DFT results

We ran SevenNet-l3i5 (machine-learned potential) on Y₂O₃ (P4₂/nnm) and found that its formation energy from the elements is -3.07 eV/atom. Experiment gives Y2O3 (cubic, Ia-3) a formation enthalpy of -455.4 kcal/mol, or -3.95 eV/atom (298 K).

We ran DFT (PBE) on Sc₂PbS₄ (Pnma) (+3% uniaxial strain along [001]) and found that its volume is 22.1 Å³ per atom. In experiments on unstrained Sc2PbS4 (Pnma), the volume is 21.40 Å³/atom (diffraction).

We ran HSE06@PBE on MgCdZn₄O₆ (Cm) and found that its computed smallest valence-to-conduction band gap at the same k-point is 2.505 eV.

We ran GLLB-SC on YInGa₄Al₂N₈ (Pm) (-2.4% uniaxial strain along [100]) and found that its computed VBM–CBM gap is 2.75 eV.

When FeB (Pnma) is calculated with DFT (PBEsol), the cell parameter a is 5.315 Å, the cell parameter along the b axis is 2.941 Å, the cell parameter along the c axis is 3.958 Å, the volumetric mass density is 7.157 g/cm³, the mean nearest-neighbour (NN) spacing is 1.955 Å and the shortest center-to-vertex distance in the Fe coordination polyhedron is 2.117 Å. In experiments on FeB (Pnma), a = 5.501, b = 2.948, c = 4.06 Å (powder X-ray diffraction, on the paper's own axes) and the density is 6.75 g/cm³.

When Tl₂SnCl₆ (Fm-3m) (-0.8% biaxial strain in the (110) plane) is calculated with DFT (PBE), the volume is 29.9 Å³ per atom. In experiments on unstrained Tl2SnCl6 (Fm-3m), the volume is 27.53 Å³/atom (diffraction).

We ran DFT-LDA on cubic CdTe (-4.5% uniaxial strain along [111], other dimensions held) (remark: without LO-TO splitting) and found that its top zone-centre optical mode is 168 cm^-1. In the lab, unstrained CdTe (F-43m) shows a highest zone-centre phonon of 141 cm⁻¹ (Raman scattering).

When a nanosheet of HfTaSe₄ is calculated with WC, the E_vac − E_F is 5.05 eV.

We ran DFT-LDA on FeSe (F-43m) (remark: not the ground state; doubtful: it includes the strain energy of another functional's geometry) and found that its energy difference ΔE with respect to the P4/nmm phase is 389.4 meV atom⁻¹.

When a sheet of WMo3O12 (+1% uniaxial strain in its plane, at right angles to a shortest lattice vector) is calculated with PET-OMat-S (machine-learned potential), the E(ε) − E(0) is 1.021 meV atom⁻¹ and the uniaxial stress as force per unit width (positive for tension) is 1.849 N/m.

When a sheet of BiSb3Se3Te3 is calculated with DFT (PBEsol), the computed VBM–CBM gap is 0.59 eV.

We ran r2SCAN meta-GGA on Li5Ti2Ni5O12 (C2) and found that its magnetic moment per atom is 0.04 Bohr magnetons per atom.